First-principles data

compound; symmetry; theory; formation energy from the elements [eV per atom]; expt.
Ag₂Al₂Se₃S; C2, No. 5; HSE06 hybrid DFT; -0.80; -
Sr3B6O11F2; P21; r2SCAN meta-GGA; -3.05; -
MgInGaTe4; I-4; HSE06+D3; -0.56; -
Ca3Pd4Ge4; Immm; GGA-PBEsol; -0.76; -
Cs₂MgFe(CN)₆; Fm3̄m, No. 225; r2SCAN+rVV10; -0.43; -
GaO; Imm2, No. 44; r2SCAN meta-GGA; -1.73; -
SrTi₈Sn₁₅O₃₂; Cm, No. 8; r2SCANh; -2.27; -
Li₂ZrI₆; P3̄1m, No. 162; r2SCAN+rVV10; -1.22; -
Pd₂AuBi; P4/mmm, No. 123; r2SCAN+rVV10; -0.12; -
CsDy₂Ag₃Te₅; Cmcm, No. 63; r2SCAN+rVV10; -1.04; -
NbSe₃; Cmcm, No. 63; rev-vdW-DF2; -0.66; -
BaNd₂Cr₂O₇; I4/mmm, No. 139; r2SCAN meta-GGA; -3.11; -
B2 HfRu; Pm3̄m, No. 221; r2SCAN+rVV10; -0.87; formation enthalpy -183.6 kJ/mol (calorimetry)
BaPt3Cu2; P6/mmm; r2SCAN meta-GGA; -0.56; -
SrPd₅Sn₃; Pnma, No. 62; r2SCAN meta-GGA; -0.65; -
MnGe2Se4; R-3m; r2SCAN+U+rVV10; -0.41; -